{"compound": "H at an interstitial site in amorphous In-Zn oxide (In:Zn = 5:1 at. ratio)", "system": "charge state q = +1, hydroxyl with r(O–In) = 2.17, 2.25, 2.25 Å and r(H···O) = 1.87 Å to the next O", "method": "r2SCAN", "remark": "a learned potential made the glass; this method's wavenumbers just missed their lab check", "harmonic O–H stretch wavenumber [cm-1]": 3296, "R_O-H [angstrom]": 0.987, "net charge on H by Bader partitioning [e]": 0.61}
{"compound": "freestanding ZrO2 membrane with (100) faces and 6 cation layers, derived from the antipolar orthorhombic Pbca polymorph", "system": "O exchanged for NH on both surfaces at 2 per 27 Å² each, indexed to lattice parameters 10.1, 5.3 and 5.1 Å", "method": "r2SCAN+rVV10", "remark": "not checked against measurements", "tensile (+) or compressive (−) surface stress along the cell's 5.08 Å axis [N/m]": -5.62, "surface stress ⊥ 5.08 Å cell edge (+ tensile, − compressive) [N/m]": -1.19, "magnitude of the surface stress fxy (x along the 5.08 Å cell edge) [N/m]": 0.00}
{"compound": "Si(100)-(2×1):H with one H per dimer atom versus amorphous SiO2 with 4.1 OH nm⁻²", "system": "initial uptake of tricarbonyl(trimethylenemethane)ruthenium after the inhibitor butylphosphonic acid (100 Pa; a full layer wherever it stays), precursor partial pressure 10 Pa", "method": "transition-state theory on rev-vdW-DF2//r2SCAN+rVV10 (no better than guessing on published processes)", "remark": "this method missed its lab check on sticking probabilities; first steps on ideal surfaces, not a film's selectivity; one patch of a glass that a learned potential made; the limits are for a further step that takes 1 s or no time; the reference surface relaxed to a lower form; the slab has a lower form; this approach missed its lab check on selectivity; uptake on H-terminated Si is rough; uptake on SiO2 may be too high", "lower bound on log10 of the ratio of the uptake rate on H-terminated Si to that on SiO2 at 350 °C": 2.9, "upper-bound log10 relative uptake rate on H-passivated Si with respect to SiO2 at 350 °C": 4.0}
{"compound": "2H-AlN", "system": "Y substituting for Al complexed with a vacancy on the Al sublattice (Y_Al–V_Al), spin magnetic moments of 3 and 2 μB in charge states 0 and -1, respectively", "method": "r2SCAN", "remark": "the spin is unsure; such barriers missed their lab check, and real ones can be far lower", "classical h⁺ capture barrier (CCD curve crossing, q_initial = -1) [eV]": 0.42, "Marcus activation energy for hole capture by the defect in charge state -1 [eV]": 0.24}
{"compound": "gaseous WF2", "system": "name: tungsten difluoride", "method": "B2GP-PLYP-D3(BJ)//ωB97X-D3(BJ)", "remark": "not checked against measurements; a ground state's spin is unsure", "ionisation energy (vertical) [eV]": 8.66, "adiabatic ionisation potential (AIP) [eV]": 8.57, "electron affinity E(optimized neutral) − E(optimized anion) [eV]": 0.96, "vertical photodetachment energy of the anion [eV]": 1.38}
{"compound": "MgCu2-type ZrZn2", "method": "rev-vdW-DF2", "average volume per atom [A^3/atom]": 16.6, "measured": "volume = 16.86 Å³/atom (diffraction)"}
{"compound": "rutile-phase TiO2 containing 1 In and 1 P in place of Ti atoms per 8 formula units", "system": "minimum-energy configuration among those examined, no residual stress, sp. gr. Cm, rutile parent-cell axes (a ≤ b)", "method": "r2SCAN+rVV10", "remark": "not checked against measurements; undoped rutile TiO2 comes out much too soft; includes local shifts around the defects", "mean polar displacement Δ_Ti along a [angstrom]": 0.042, "polar displacement parallel to b averaged over titanium sites [angstrom]": 0.042, "average polar shift of Ti in the c direction [angstrom]": 0.032}
{"compound": "TiSi2", "space_group": "Fddd", "system": "(100) surface, C54 structure, axes b < a < c, 16.5 Å slab, relaxed in the 1×1 cell, cut between atomic planes 0.62 Å apart, with Si outermost on both sides, for the Si atom 1.39 Å below the outermost atom", "method": "r2SCAN", "remark": "r2SCAN probably overstates the clean faces' magnetism", "outward relaxation relative to the bulk-terminated position [angstrom]": -0.11, "lateral atomic relaxation from the bulk-truncated position [angstrom]": 0.06, "Bader charge [e]": -0.67, "d_min(Si-Si) [angstrom]": 2.392, "local magnetic moment [μB]": 0.00}